Simulation summary

Crystal, Symmetry, System, Theory, Mean atomic volume [Å³/atom], experiment
MnCo, Pm-3m, +1.5% uniaxial strain along [001], MEAM (force field), 11, -
BaCa2Sn, Cmcm, -, r2SCAN+D3(BJ)-ATM+SOC, 39, -
perovskite LaNiO3, R-3c, -, r2SCAN+SOC, 11, volume 11.25 Å³/atom (diffraction)
γ-TiCu, P4/nmm, -, SOGGA, 14, volume 14.22 Å³/atom (diffraction)